LDA (VWN) gives a free-standing 2D crystal of ordered ReS₀.₅Se₁.₅ (remark: doubtful: the cells may differ in a second way, such as a distortion that only some of them made, so their differences needn't come from the stated change) a density of electronic states g(E) within roughly 0.2 eV on either side of the Fermi level of 0.268 states/eV per atom.
DFT-PBE gives LuBiTa2Se8 (space group Cm) an average of the 5 shortest interatomic distances from the Bi site of 2.902 angstrom.
When AlN (P63mc) is measured, the volume is 10.43 Å³/atom (diffraction). PW91 gives AlN a volume per atom of 10.6 Å³ per atom.
DFT-HSE06 gives monoclinic EuGaO₃ (space group C2/m) (uniaxial strain ∥ [100]: +1.6%, transverse dimensions constant) a highest spin magnetic moment among all atomic sites of 5.910 Bohr magnetons.
SevenNet-l3i5 (machine-learned potential) gives KGaSiO4 (space group P63) a formation energy from the elements of -2.35 eV per atom.
DFT-PBE gives orthorhombic InAlAsSb (space group Pmm2) ((100)-plane biaxial strain: -3%) a cell parameter a of 4.454 angstrom, a unit-cell parameter b of 4.245 angstrom, a c-axis lattice parameter of 11.95 angstrom, a ρ_calc of 4.976 g/cm³, an average nearest-neighbor distance of 2.606 angstrom and a minimum distance from As to its nearest neighbors of 2.495 angstrom.
PET-OMAD-S (machine-learned potential) predicts that monoclinic W₃Nb (space group P2/m) (remark: without LO-TO splitting) has a highest phonon wavenumber at q = 0 (without LO–TO splitting) of 234 cm-1.
PET-OMat-S (machine-learned potential) gives tetragonal CdHgSnTe₄ (space group I4̄) a formation energy from the elements of -0.24 eV per atom.
In the lab, unstrained Sr3V2O7 (tetragonal, I4/mmm) shows a = 3.839, c = 20.25 Å (polycrystal, powder X-ray diffraction). DFT-PBEsol gives Ruddlesden–Popper Sr3V2O7 (space group I4/mmm) (-2% uniaxial strain along [001]) a cell parameter a of 3.815 angstrom, a c-axis lattice parameter of 19.79 angstrom, a ρ_calc of 5.497 g/cm³, an average nearest-neighbor distance of 2.057 angstrom, a minimum distance from V to its nearest neighbors of 1.889 angstrom and a d_max from V to its first coordination shell of 1.941 angstrom.
GFN1-xTB (tight binding) gives SnSiGe2 (space group Cm) (-2% biaxial strain in the (100) plane) a volume per atom of 24.8 Å³ per atom.
DFT-r2SCAN gives V2H (space group C222) (-2.4% biaxial strain in the (100) plane) a d_max from V to its first coordination shell of 1.751 angstrom and a relative change in the (100) interplanar spacing of 2.350 %.
PET-OMat-S (machine-learned potential) predicts that orthorhombic ordered Sn₀.₅Ge₀.₅O₂ (space group Cmmm) has a volume per atom of 11.2 Å³ per atom.
Measurements on unstrained ScN (Fm-3m) find a volume of 10.94 Å³/atom (diffraction). revTPSS predicts that rock-salt ScN ((001)-plane biaxial strain: +2%) has a volume per atom of 11.9 Å³ per atom.
In the lab, unstrained NiFe (P4/mmm) shows a volume of 11.49 Å³/atom (diffraction). DFT-PBEsol gives L10 NiFe (+2% axial strain in the [001] direction) a volume per atom of 10.8 Å³ per atom.
PET-OMat-S+D3(BJ) (machine-learned potential) predicts that trigonal InGa₂P₃ (space group P3m1) has a formation energy from the elements of -0.30 eV per atom.
DFT-PBEsol gives tetragonal ordered InTe₀.₆S₀.₄ (space group I4/mmm) a volume per atom of 26.6 Å³ per atom.